Compound; Symmetry; Case; lab value; Method; Remark; Maximum zone-center phonon frequency (no LO-TO splitting) [cm^-1]
WMoO6; Pmm2; -; -; SevenNet-l3i5 (machine-learned potential); without LO-TO splitting; 925
SrAl2TiO6; R32; -; -; rigid-ion Morse (force field); without LO-TO splitting; 868
rhodium monotelluride; P6_3/mmc; -; -; PBEsol; without LO-TO splitting; 210
hexagonal H4NF; -; +4.5% shear deformation between [1-100] and [0001]; unstrained H4NF (P63mc): highest zone-centre phonon = 2876 cm⁻¹ (powder, Raman spectroscopy); PBE; without LO-TO splitting; 3084
Al3GaN2As2; Fmm2; -; -; PET-OMAD-S (machine-learned potential); without LO-TO splitting; 548
ScNbSn4; I422; -; -; MACE-MPA-0 (machine-learned potential); without LO-TO splitting; 241
Ga2InP2As; Imm2; -; -; PBEsol; without LO-TO splitting; 364
CrN; P-6m2; -; CrN (Fm-3m): highest zone-centre phonon = 403 cm⁻¹ (film, 300 K, far-infrared ellipsometry); PBE; without LO-TO splitting; 574
Ge2ZrTiO6; Pmm2; -; -; SevenNet-l3i5 (machine-learned potential); without LO-TO splitting; 769
SnSiO4; Cmmm; -; -; r²SCAN+rVV10; without LO-TO splitting; 866
rhombohedral potassium niobate; -; +1.6% isotropic strain within the (0001) plane; unstrained KNbO3 (R3m): highest zone-centre phonon = 600 cm⁻¹ (A1(TO) frequency); PET-OMAD-S (machine-learned potential); without LO-TO splitting; 547
GaZnAlO4; R3m; -; -; PET-MAD-S 1.6 (machine-learned potential); without LO-TO splitting; 750
S; P3221; +3% uniaxial strain along [1-100], other dimensions held; unstrained S (orthorhombic (rhombic), Fddd): highest zone-centre phonon = 477 cm⁻¹ (100 K, Raman-active Ag internal mode, Raman scattering); PET-MAD-S 1.6+D3(BJ) (machine-learned potential); without LO-TO splitting; 461
zinc chloride; -; 2D form, in-plane εxx = εyy = -1%; -; PET-MAD-S 1.6 (machine-learned potential); without LO-TO splitting; 273
Al3NP2; P3m1; -; -; PBE; without LO-TO splitting; 656
Pb4SSe3; P4/mmm; -1.5% uniaxial strain along [001]; -; r2SCAN; without LO-TO splitting; 189